## C, sheet, under +2% of biaxial strain in its plane
DFT (PBEsol) results
unit cell dimension a: 2.508 Å
geometric thickness (center to center of the outermost atoms): 0.000 Å

## ordered Sc₀.₈In₀.₂N (100) (#12), 4.6-Å-thick slab
DFT (PBEsol) results
surface energy γ: 3.37 J/m²

## In₃Al₂GaP₃As₃ (#8)
DFT (PBEsol) results
directional harmonic mean hole mass ⟨1/mh*⟩⁻¹: 0.127 m_e
Voigt–Reuss–Hill shear modulus: 34.88 GPa
Hill-averaged Young's modulus: 89.33 GPa
highest zone-center phonon frequency of the computed cell: 372.0 1/cm
alloy formation enthalpy from the R3m parent compounds InAlPAs and InGaPAs: 0.942 meV/atom

## Sr₃Zn₆Sb₅As (#157)
PW91 results
calculated bandgap energy: 0.00 eV

## MoSi₄C₅ (#156), neutral vacant C site (site 4 of 5), 40-site supercell, all Δμ = 0 relative to the elemental phases
DFT (r2SCAN) results
E_form: 2.76 eV

## CdI2-type VTe₂, atomically thin sheet, 1-layer slab
r2SCAN+D3(BJ) results
density of electronic states g(E) within roughly 0.2 eV on either side of the Fermi level: 0.610 states/eV per atom
spin polarization around the Fermi energy: 75.30 %
maximum spin magnetic moment on a single atom: 1.614 Bohr magnetons

## rock-salt PbS (Fm-3m)
DFT (PBEsol) results
atomic volume: 25.6 Å3/atom
experiment: volume 25.86 Å³/atom (120 K, diffraction)

## α-Ta₂C (101̄0), 5.4-Å-thick slab
DFT (PBE) results
density of electronic states g(E) within roughly 0.2 eV on either side of the Fermi level: 0.959 states/eV per atom

## AuSn₄ (#15), neutral vacant Au site, 30-atom supercell, Au-rich conditions
MACE-MPA-0 (machine-learned potential) results
E_form: 0.92 eV

## ordered HgSe₀.₅S₀.₅ (#115)
revPBE results
remark: doubtful: it includes the strain energy of another functional's geometry
alloy formation enthalpy from the F4̄3m parent compounds HgSe and HgS: 5.281 meV/atom

## vacancy-ordered double perovskite Cs₂SnI₆ (111), 7.0-Å-thick slab
DFT (PBE) results
surface energy γ: 0.04 J/m²

## Ti₂AlN (#194)
WC results
density of electronic states g(E) within roughly 0.4 eV on either side of the Fermi level: 0.443 states/eV per atom

## rock-salt TiN (Fm-3m), neutral O interstitial, 32-atom cell, N-rich
DFT (PBEsol) results
E_form: 2.40 eV

## SrSi6 (Cmcm)
DFT-LDA results
calculated bandgap energy: 0.00 eV

## CrPtTe4 (P-3m1), (10-10) surface, 13.7 Å film
DFT (PBEsol) results
net spin moment: 0.44 μB/atom

## V₂RhCoGe₂ (100) (#31), 3.7-Å-thick slab
DFT (PBEsol) results
mean nearest-neighbor separation: 2.334 Å
film thickness t from the outermost nuclear positions: 2.864 Å
shortest interatomic distance: 2.166 Å